First-principles data

| formula | space group | case | method | remark | result | experimental value |
|---|---|---|---|---|---|---|
| Co3ScB2 | P6/mmm, no. 191 | - | PET-OMat-S (machine-learned potential) | - | highest zone-center phonon frequency of the computed cell 733.1 1/cm | - |
| Zr2PdSi2 | P4/mbm | - | DFT-r2SCAN | - | phonon-limited in-plane resistivity ρab at 300 K 51.78 μΩ-cm; c-axis electron-phonon resistivity at 300 K 76.34 μΩ-cm; total EPC strength λ 0.405; electron mean free path λ (300 K) 5.814 nm | - |
| orthorhombic lanthanum orthotantalate | - | uniaxial [010] strain of +2% | DFT-PBEsol | - | lowest optical-branch frequency at the BZ center (negative for an imaginary mode) 56.39 1/cm; mean electronic dielectric constant ε∞ 5.128; direction-averaged n(0) 2.264 | unstrained LaTaO4 (monoclinic P21/c): electronic permittivity 4.63 (ceramic, 300 K, infrared reflectivity fit) |
| Sn2As2STe4 | P-3m1 | - | r2SCAN-L | - | electron effective mass 0.14 m0 | - |
| Na2FrAsS4 | I-42m, no. 121 | biaxial ε∥ = +0.75%, (100) plane | DFT-PBEsol | without LO-TO splitting | ω_max(Γ) 396 1/cm | - |
| chalcopyrite BeGeAs2 | - | - | DFT-PBEsol | - | formation energy per atom -0.16 eV per atom | - |
| AuPdRhZr | Pmmm, no. 47 | - | DFT (LDA) | - | atomic volume 15.6 Å³/atom | - |
| AlGa3InN5 | Imm2, no. 44 | - | DFT-r2SCAN | - | electron effective mass 0.18 m0 | - |
| pyrite-type plumbic oxide | Pa-3, no. 205 | applied [110]–[001] shear of +4.5% | DFT-r2SCAN | without LO-TO splitting | ω_max(Γ) 560 1/cm | unstrained PbO2 (P42/mnm): highest zone-centre phonon 653 cm⁻¹ (Raman) |
| Zn2Ni2Co3FeN2 | Fmmm, no. 69 | - | r2SCAN+rVV10 | - | formation energy per atom -0.13 eV per atom | - |
| AsSeI | P21/m, no. 11 | - | MACE-MPA-0+D3(BJ) (machine-learned potential) | - | atomic volume 29.7 Å³/atom | AsSeI (P21/c): volume 30.09 Å³/atom (diffraction) |
| Ni7Rh | Fm-3m, no. 225 | - | DFT-r2SCAN | - | density of states N(E) averaged over approximately EF ± 0.2 eV 1.196 states/eV per atom; electron spin polarization in an energy window around EF -74.04 %; maximum local spin moment 0.874 Bohr magnetons | - |
| YZnGa2Al4 | P4/mmm | - | MACE-MPA-0 (machine-learned potential) | - | Hill shear modulus 28.27 GPa; Young's modulus (Voigt–Reuss–Hill average) 74.94 GPa; C11 113.3 GPa; C12 48.31 GPa; C13 59.91 GPa; C33 84.70 GPa | - |
| AgZr2Hf | P4/mmm, no. 123 | - | HISS | - | density of states N(E) averaged over approximately EF ± 0.2 eV 0.573 states/eV per atom; Fermi velocity averaged over the Fermi surface 3.011 10⁵ m/s | - |
| ZnIrSr2 | Cm, no. 8 | - | AM05 | - | density of states N(E) averaged over approximately EF ± 0.4 eV 0.584 states/eV per atom | - |
| MgIr3 | Imm2 | -2.25% biaxial strain in the (001) plane | DFT-HSE06 | - | calculated band-gap energy 0.00 eV | - |